Simulation summary

SrGa2S2Se2 in Cccm
functional: DFT (PBEsol)
harmonic average of the effective mass of holes over crystal directions: 0.733 m_e
Voigt–Reuss–Hill shear modulus: 22.23 GPa
Hill-averaged Young's modulus: 55.40 GPa
Voigt-Reuss-Hill Poisson ratio ν_VRH: 0.246
longitudinal wave velocity of the polycrystalline aggregate: 3.904 km s⁻¹

beta-ZrSi, +3% biaxial strain parallel to (010)
functional: HSE06 hybrid DFT
average volume per atom: 18.3 Å³/atom
experiment: unstrained ZrSi (Cmcm): volume 17.49 Å³/atom (diffraction)

Ca2ScBiO6 in R-3
functional: DFT (PBEsol)
average volume per atom: 13.1 Å³/atom

Sc2C in Fd-3m
functional: r2SCAN meta-GGA
mean density of states in a window of roughly ±0.4 eV centred on E_F: 0.641 states/eV per atom
Voigt–Reuss–Hill shear modulus: 56.65 GPa
Hill-averaged Young's modulus: 140.2 GPa
single-crystal elastic constant C11: 139.2 GPa
single-crystal elastic constant C12: 63.97 GPa
single-crystal elastic constant C44: 74.53 GPa